First-principles data

When Zr₃CoAl₅ [P3̄m1, no. 164] is calculated with r2SCAN meta-GGA, the calculated band gap is 0.00 eV.
We ran r2SCAN meta-GGA on Ni₁₀Pd₆B [Im3̄m, no. 229] and found that its formation energy is 0.05 eV/atom.
When Cr₂Ti₂O₇ [P1̄, no. 2] (pair: Cr Ti) is calculated with a learned potential, the cost of the cheapest exchange of two atoms by a learned potential, in cells that it relaxed and DFT didn't is 0.09 eV and the height of the lowest other order in the smallest cells, or in any if it lies clearly below the crystal, by a learned potential, in cells that it relaxed and DFT didn't is 1 meV per atom.
We ran r2SCAN meta-GGA on TlY3F10 [Fm-3m] and found that its density is 5.62 g/cm³, its energy above competing phases is -15 meV/atom and its cohesive energy is 5.79 eV/atom.
When MgZnI₄ [Pnma, no. 62] is calculated with HSE06 hybrid DFT, the calculated band gap is 3.54 eV.
When CaMg(CO₃)₂ [P4̄n2, no. 118] is calculated with an estimate of Ce³⁺'s light (PBEsol ΔSCF and a learned potential's force constants, scaled to measurement), the estimated energy of Ce³⁺'s 5d-4f emission is 3.10 eV.
When HfMoCo2Si2 [P21/m] is calculated with r²SCAN+rVV10, the formation energy is -0.64 eV/atom.
We ran r2SCAN meta-GGA on RbK₃Cu₄Te₄ [P3̄m1, no. 164] and found that its magnetic moment is 0.00 μB/atom.